Calculated properties

In the lab, SrNbO3 (Pnma) shows a volume of 13.07 Å³/atom (diffraction). DFT-PBE predicts that orthorhombic SrNbO$_3$ in Imma, no. 74 has an average volume per atom of 13.3 A^3/atom. PET-MAD-S 1.6 (machine-learned potential) gives TaNb3VN5 in R3m an average volume per atom of 10.4 A^3/atom. DFT (r2SCAN) gives trigonal GeHfCSn in P3m1, no. 156 an average volume per atom of 19.5 A^3/atom. SevenNet-0 (machine-learned potential) predicts that tetragonal Ba$_2$ZrTiO$_6$ in P4/mmm, no. 123 has an average volume per atom of 14.3 A^3/atom. Measurements on unstrained AlF3 (R-3c) find a volume of 10.92 Å³/atom (diffraction). SCAN gives cubic aluminum trifluoride (uniaxially strained by -1.5% along [001]) an average volume per atom of 11.4 A^3/atom. DFT (LDA) gives Mo3InTe3 in P63/m (+1.5% biaxial strain in the (0001) plane) an average volume per atom of 24.4 A^3/atom. rigid-ion Morse (force field) gives tetragonal CaZnO$_2$ in P$\bar{4}$m2, no. 115 ((001) in-plane biaxial strain of +0.75%) (remark: doubtful: it relaxed to a cell whose proportions differ from the given one's by over 8%) an average volume per atom of 12.7 A^3/atom. In the lab, unstrained HFeO2 (Pnma) shows a volume of 8.55 Å³/atom (298 K, diffraction). DFT-PBE predicts that goethite (HFeO2) in Pnma (+1.5% uniaxial strain along [100]) has an average volume per atom of 8.9 A^3/atom. DFT-PBEsol predicts that Pd5InAs in P4/mmm (-1.5% biaxial strain in the (001) plane) has an average volume per atom of 15.6 A^3/atom. DFT-PBEsol predicts that tetragonal SrHfBi$_2$Sb$_4$ in P4/mmm, no. 123 (under 2 GPa pressure) has an average volume per atom of 26.4 A^3/atom. SevenNet-0 (machine-learned potential) predicts that tetragonal BaSrHfSnO$_6$ in P4/nmm, no. 129 has an average volume per atom of 14.4 A^3/atom. Experimentally, unstrained InN (P63mc) has a volume of 15.39 Å³/atom (diffraction). DFT-PBE predicts that zinc-blende indium mononitride ((001) in-plane biaxial strain of -1.6%) has an average volume per atom of 16.1 A^3/atom. When NbN (Fm-3m) is measured, the volume is 10.50 Å³/atom (diffraction). RPBE predicts that delta-niobium(III) nitride has an average volume per atom of 11.0 A^3/atom. When unstrained VIr (P4/mmm) is measured, the volume is 13.79 Å³/atom (diffraction). PET-OMat-S (machine-learned potential) gives L10 VIr ((001) in-plane biaxial strain of +1.5%) an average volume per atom of 14.1 A^3/atom. DFT (r2SCAN) predicts that trigonal Al$_5$BN$_6$ in P3m1, no. 156 (under 10 GPa pressure) has an average volume per atom of 9.3 A^3/atom. DFT (r2SCAN) predicts that trigonal TiTaWCo$_9$ in P3m1, no. 156 (uniaxially strained by -1.2% along [0001]) has an average volume per atom of 11.3 A^3/atom. In experiments on unstrained InSb (F-43m), the volume is 34.12 Å³/atom (diffraction). rev-vdW-DF2 predicts that zinc-blende InSb in F-43m (-1.2% uniaxial strain along [111]) has an average volume per atom of 36.4 A^3/atom. SevenNet-l3i5+D3(BJ) (machine-learned potential) gives orthorhombic Sc$_2$AlN$_3$ in Immm, no. 71 an average volume per atom of 10.3 A^3/atom. Measurements on KBr (Fm-3m) find a volume of 35.94 Å³/atom (diffraction). optB88-vdW predicts that rock-salt potassium bromide in Fm$\bar{3}$m, no. 225 has an average volume per atom of 35.1 A^3/atom. PET-OMat-S+D3(BJ) (machine-learned potential) predicts that rhombohedral GaAlO$_3$ in R3c, no. 161 has an average volume per atom of 9.2 A^3/atom. DFT-PBEsol gives monoclinic MnFe$_2$Ni in C2/m, no. 12 (remark: doubtful) an average volume per atom of 10.4 A^3/atom. RPBE predicts that PtAu in P-6m2 has an average volume per atom of 17.2 A^3/atom. r2SCAN+D3(BJ) gives trigonal SnBiBr in P3m1, no. 156 an average volume per atom of 33.9 A^3/atom. MACE-MPA-0 (machine-learned potential) predicts that rhombohedral NaHP$_2$O$_6$ in R32, no. 155 has an average volume per atom of 7.5 A^3/atom.